DFT results

Task: estimate the PET-OMAD-S (machine-learned potential) result for O$_3$PbSn (R$\bar{3}$) (remark: doubtful: it relaxed to a cell whose proportions differ from the given one's by over 8%).
Answer: mean atomic volume 16.4 A^3/atom
In the lab, O3PbSn (Fd-3m) shows a volume of 15.39 Å³/atom (diffraction).